First-principles data

[PET-OMat-S (machine-learned potential)] Ca2 Ge1 Sn1 Zn2 (P-6m2), on the lattice of Sr2Zn2GeSn (remark: without LO-TO splitting): maximum zone-center phonon frequency (no LO-TO splitting) = 201 cm^-1
[r2SCAN meta-GGA] CsCuC2 (P42/mmc), -0.75% uniaxial strain along [110] (remark: without LO-TO splitting): maximum zone-center phonon frequency (no LO-TO splitting) = 1984 cm^-1 [experiment: unstrained CsCuC2 (P42/mmc): highest zone-centre phonon 1945 cm⁻¹ (powder, Raman)]
[SevenNet-l3i5 (machine-learned potential)] orthorhombic CrB, +1.2% shear strain between [100] and [010] (remark: without LO-TO splitting): maximum zone-center phonon frequency (no LO-TO splitting) = 792 cm^-1
[GGA-PBEsol] copper aluminum silicide CuAl₄Si (I4₁/amd) (remark: without LO-TO splitting): maximum zone-center phonon frequency (no LO-TO splitting) = 356 cm^-1
[HISS] cadmium tin oxide CdSnO₃ (Cmcm), on the lattice of SrSnO3 (remark: without LO-TO splitting): maximum zone-center phonon frequency (no LO-TO splitting) = 644 cm^-1
[HSE06 hybrid DFT] Fe₃Ga intermetallic (Immm) (remark: without LO-TO splitting): maximum zone-center phonon frequency (no LO-TO splitting) = 267 cm^-1
[GGA-PBEsol] cobalt silicide Co₄Si (I4/m), -1.5% uniaxial strain along [001] (remark: without LO-TO splitting): maximum zone-center phonon frequency (no LO-TO splitting) = 332 cm^-1
[r2SCAN meta-GGA] bismuth indium oxide BiInO₃ (R3c) (remark: without LO-TO splitting): maximum zone-center phonon frequency (no LO-TO splitting) = 619 cm^-1
[GGA-PBEsol] RhCu₂Al₃ intermetallic (P-3m1) (remark: without LO-TO splitting): maximum zone-center phonon frequency (no LO-TO splitting) = 320 cm^-1
[GGA-PBEsol] Pb3Zn2Se2Te3 (R3m), on the lattice of Hg3Zn2Se2Te3 (remark: doubtful: this method may have relaxed the cell to another structure than the given one; without LO-TO splitting): maximum zone-center phonon frequency (no LO-TO splitting) = 221 cm^-1
[DFT-LDA] laitakarite (Bi4Se3) (R-3m) (remark: without LO-TO splitting): maximum zone-center phonon frequency (no LO-TO splitting) = 165 cm^-1
[MACE-MPA-0 (machine-learned potential)] As2 Cu1 Sb1 (I-42d) (remark: without LO-TO splitting): maximum zone-center phonon frequency (no LO-TO splitting) = 227 cm^-1
[HSE06 hybrid DFT] ordered Ge₀.₂₅Si₀.₇₅ (P2/m) (remark: without LO-TO splitting): maximum zone-center phonon frequency (no LO-TO splitting) = 512 cm^-1 [experiment: Ge0.25Si0.75 (diamond-type random alloy, Fd-3m): highest zone-centre phonon 502 cm⁻¹ (film, 300 K, Raman scattering)]
[r2SCAN meta-GGA] cubic TiS₂ (Fd-3m) (remark: without LO-TO splitting): maximum zone-center phonon frequency (no LO-TO splitting) = 382 cm^-1
[HSE06 hybrid DFT] cubic V₃Si (remark: doubtful: the cell's symmetry or starting geometry may have kept it from a lower structure; without LO-TO splitting): maximum zone-center phonon frequency (no LO-TO splitting) = 348 cm^-1
[r2SCAN+rVV10] GeBi2Se4 (R-3m), at 0.5 GPa (remark: without LO-TO splitting): maximum zone-center phonon frequency (no LO-TO splitting) = 189 cm^-1
[r2SCAN+rVV10] Ge1 O6 Pt2 (C2/m) (remark: without LO-TO splitting): maximum zone-center phonon frequency (no LO-TO splitting) = 635 cm^-1
[r2SCAN meta-GGA] Rb2CrF4 (I4/mmm) (remark: without LO-TO splitting): maximum zone-center phonon frequency (no LO-TO splitting) = 438 cm^-1
[r2SCAN meta-GGA] CsRbH2Br4 (I422), on the lattice of CsRbH2Cl4 (remark: without LO-TO splitting): maximum zone-center phonon frequency (no LO-TO splitting) = 987 cm^-1
[PET-OMat-S (machine-learned potential)] calcium yttrium silver germanide CaYAg₂Ge₂ (P-3m1) (remark: without LO-TO splitting): maximum zone-center phonon frequency (no LO-TO splitting) = 193 cm^-1
[GGA-PBEsol] Al1 Li2 S3 Se1 Y1 (Pm) (remark: without LO-TO splitting): maximum zone-center phonon frequency (no LO-TO splitting) = 376 cm^-1
[PET-OMat-S (machine-learned potential)] MgPt₂Al intermetallic (I4/mmm) (remark: without LO-TO splitting): maximum zone-center phonon frequency (no LO-TO splitting) = 333 cm^-1
[r2SCAN meta-GGA] calcium sulfide Ca₆S₅ (C2/m) (remark: without LO-TO splitting): maximum zone-center phonon frequency (no LO-TO splitting) = 267 cm^-1
[PET-MAD-S 1.6 (machine-learned potential)] calcium yttrium carbide CaYC₄ (Cmmm), +3% uniaxial strain along [001] (remark: without LO-TO splitting): maximum zone-center phonon frequency (no LO-TO splitting) = 1843 cm^-1